First-principles data

compound, symmetry, expt., theory, volume [Å³/atom]
hexagonal ordered KTa₀.₅Nb₀.₅O₂, No. 187, -, DFT-r2SCAN, 13
cubic ZnSn₃O₄, No. 225, -, DFT-HSE06, 16
AgCuHgZnBr6, C2, -, r²SCAN+rVV10, 28
triclinic Au₃ScO₆, No. 2, -, DFT-r2SCAN, 13
CuMg3O4, I4/mcm, -, r²SCAN+U, 9
Ge5Te6Cl8, P-3, -, r²SCAN+rVV10, 32
orthorhombic NO₂F, No. 41, -, r²SCAN+rVV10, 15
Mg2MnIrO6, R3, -, DFT-r2SCAN, 10
trigonal LiAlSi₇As₂, No. 156, -, DFT-r2SCAN, 21
rhombohedral Ba₂Ag₁₇, No. 166, -, r²SCAN+rVV10, 20
orthorhombic BeI₂, No. 33, BeI2 (Ibam): volume = 34.29 Å³/atom (diffraction), DFT-r2SCAN, 67
Rb3Zn4As4Br, P4/mmm, -, DFT-PBEsol, 25